GGA-PBEsol run on MnAu (Pm-3m) (remark: not the ground state) finished: magnetic moment = 2.02 μB per atom
rev-vdW-DF2 run on TiMoSe4 (#187) finished: cell volume per atom = 21.2 A^3/atom
HSE run on tin(IV) oxide (#154) finished: calculated Eg (direct) = 3.447 eV; vs experimental value: SnO2 (P42/mnm): band gap 3.6 eV (300 K, optical)
SevenNet-l3i5+D3(BJ) (machine-learned potential) run on ZrSnSSe3 (#156), biaxial ε∥ = +1.2%, (0001) plane finished: elastic strain energy = 2.525 meV atom⁻¹, ⟨σ∥⟩ (tension positive) = 1.353 GPa